Formula  Space group  Case  measured  Functional  Remark  Result
Fe2Mn  Cmmm  -  -  MS2  doubtful: it includes the strain energy of another functional's geometry  E_form 0.05 eV/atom
wüstite (FeO)  -  under uniaxial strain of +1.5% in the [111] direction  FeO (Fm-3m): ordered moment = 4.03 μB (for Fe, for the composition Fe₀.₉₉O, at 8 K, by neutron diffraction, on a powder)  DFT-LDA  -  N(E) within ~0.2 eV of EF 0.839 states/eV per atom; ⟨vF⟩ 2.806 10⁵ m/s; spin polarization near the Fermi level -59.43 %; largest single-site spin moment (m_max) 3.489 Bohr magnetons
S5TaV  Pm  under 1 GPa pressure  -  GGA-PBE  -  net magnetic moment μ 0.03 Bohr magnetons per atom
SiW  Cmmm  -  -  LAK  doubtful  ⟨vF⟩ 8.777 10⁵ m/s
baddeleyite-type O2Ti  P21/c  -  O2Ti (anatase, I41/amd): smallest direct gap = 3.5 eV  HSE06+D3(BJ)-ATM  -  calculated direct gap Eg,dir 3.950 eV
La2CoAlO6  P4/mmm  -  -  GGA-PBE  -  E_form -2.72 eV/atom
PbS6SnTi2  P4/mmm  -  -  MACE-MPA-0 (machine-learned potential)  -  E_form -0.73 eV/atom
CdMgS4Zn2  Amm2  biaxially strained by +1.2% in the (010) plane  -  r²SCAN  -  hole effective mass (harmonic mean over directions) 0.474 m_0; E_strained − E_unstrained 2.129 meV/atom; average in-plane stress (σxx + σyy)/2 (tensile > 0) 1.427 GPa
Ge2Ni3Zn3  Pm  -  -  PET-OMat-S (machine-learned potential)  -  bulk modulus 120 GPa
AlAsBN  P-6m2  -  -  DFT-LDA  without LO-TO splitting  highest phonon wavenumber at q = 0 (without LO–TO splitting) 970 cm⁻¹
HgPbTe2  R3m  biaxially strained by +3.6% in the (0001) plane  -  PBE+D3(BJ)  doubtful  conduction-band effective mass 0.63 m_0
Hg5MgSe3Te3  P3m1  -  -  GGA-PBEsol  -  min. optical phonon freq. at Γ (imag. as negative) 14.67 cm⁻¹